- TaNb3V2C6 in C2/m: DFT (LDA) electronic density of states near the Fermi level (within about 0.4 eV) 0.425 states/eV per atom
- ordered TiSi0.5Ge0.5 in P2/m, neutral Ti vacancy, 24-atom cell: DFT-r2SCAN electronic density of states near the Fermi level (within about 0.4 eV) 0.615 states/eV per atom
- dhcp Al, neutral vacancy (site 1 of 2), 36-atom cell: DFT-PBEsol electronic density of states near the Fermi level (within about 0.4 eV) 0.426 states/eV per atom
- ThPd in Pnma, Pt atom occupying a Pd lattice site, 1 in 16: DFT-r2SCAN electronic density of states near the Fermi level (within about 0.4 eV) 0.823 states/eV per atom
- Nb2C in P-3m1, B atom occupying a C lattice site, under -1% of biaxial strain in the (0001) plane, 1 in 9: DFT-PBEsol electronic density of states near the Fermi level (within about 0.4 eV) 0.516 states/eV per atom
- In2NP in R3m, neutral In vacancy (next to 1 N), 28-atom cell: DFT-PBEsol electronic density of states near the Fermi level (within about 0.4 eV) 0.136 states/eV per atom
- Al3Ge in P63/mmc: DFT (LDA) electronic density of states near the Fermi level (within about 0.4 eV) 0.435 states/eV per atom
- SbAs in R3m, neutral As vacancy, 32-atom cell: DFT-PBEsol electronic density of states near the Fermi level (within about 0.4 eV) 0.314 states/eV per atom
- MoAlB MAB phase, neutral Mo vacancy, 30-atom cell: DFT (LDA) electronic density of states near the Fermi level (within about 0.4 eV) 0.290 states/eV per atom
- VZrCN in P3m1, P atom occupying a N lattice site, 11.1% P: AM05 electronic density of states near the Fermi level (within about 0.4 eV) 0.647 states/eV per atom, total magnetization of the cell 0.003 μB, maximum local spin moment 0.001 μB
- PbFe2ZrO6 in R3, neutral Fe vacancy (site 2 of 2), 30-atom cell: DFT-PBE (remark: not the ground state; doubtful) electronic density of states near the Fermi level (within about 0.4 eV) 0.324 states/eV per atom
- HfZr5N6 in Pmmm: AM05 electronic density of states near the Fermi level (within about 0.4 eV) 0.302 states/eV per atom
- Mg2InSn in Cmmm, Pb substituting for Mg, 6.25% Pb: PBE+D3(BJ) (remark: doubtful: the k-mesh, or the interpolation on it, may be too coarse) electronic density of states near the Fermi level (within about 0.4 eV) 0.409 states/eV per atom
- HfPtSe3Te in Pm, I atom occupying a Se lattice site (site 1 of 3), 16.7% I: r2SCAN+rVV10 electronic density of states near the Fermi level (within about 0.4 eV) 0.401 states/eV per atom
- Pt, neutral vacancy, 27-atom cell: DFT-r2SCAN electronic density of states near the Fermi level (within about 0.4 eV) 1.337 states/eV per atom
- RuAl in P4/mmm, Au atom occupying a Ru lattice site, under +3% of biaxial strain in the (001) plane, 1 in 16: DFT (LDA) electronic density of states near the Fermi level (within about 0.4 eV) 0.668 states/eV per atom
- Au3In in Pmmn: WC electronic density of states near the Fermi level (within about 0.4 eV) 0.309 states/eV per atom
- hcp Co, under -3% of biaxial strain in the (0001) plane: DFT-r2SCAN electronic density of states near the Fermi level (within about 0.4 eV) 0.867 states/eV per atom, electron spin polarization in an energy window around EF -72.42 %, maximum local spin moment 1.813 μB; vs lab value: unstrained Co (P63/mmc): ordered moment 1.71 μB (powder, for Co)
- ordered Si0.5Ge0.25Sn0.25 in P-6m2, neutral Sn vacancy, 32-atom cell: DFT-PBE electronic density of states near the Fermi level (within about 0.4 eV) 0.228 states/eV per atom
- Ti3Ni4 in R-3, Cu substituting for Ni (12-fold site), 1 in 16: DFT-PBE (remark: doubtful: the average over energy may be far from the value at the Fermi level itself, and can even change the other way) electronic density of states near the Fermi level (within about 0.4 eV) 0.925 states/eV per atom
- Li2Mg4PtNi in R-3m: r2SCAN+rVV10 electronic density of states near the Fermi level (within about 0.4 eV) 0.387 states/eV per atom
- MoW2Al in Imm2: PW91 electronic density of states near the Fermi level (within about 0.4 eV) 0.636 states/eV per atom
- Au2PbPSb in Amm2: DFT-PBE electronic density of states near the Fermi level (within about 0.4 eV) 0.361 states/eV per atom
- Pd5CaSe in P4/mmm: DFT-r2SCAN electronic density of states near the Fermi level (within about 0.4 eV) 0.367 states/eV per atom